BiSbTe$_3$ in R3m, -0.75% biaxial strain in the (0001) plane by PBE+D3(BJ) (remark: without LO-TO splitting) → ω$_{max}$(Γ) 161 cm-1 [observed: unstrained BiSbTe3 (alloy, R-3m): highest zone-centre phonon = 155.5 cm⁻¹ (Raman)]
NaScO$_2$ in I4$_1$/amd, at 1.5 GPa by DFT (PBEsol) (remark: without LO-TO splitting) → ω$_{max}$(Γ) 489 cm-1
Au$_2$In in P6$_3$/mmc by MACE-MPA-0 (machine-learned potential) (remark: without LO-TO splitting) → ω$_{max}$(Γ) 135 cm-1
ZrGa2-type TiAl$_2$, +2.25% uniaxial strain along [001], other dimensions held by PET-OMat-S (machine-learned potential) (remark: without LO-TO splitting) → ω$_{max}$(Γ) 332 cm-1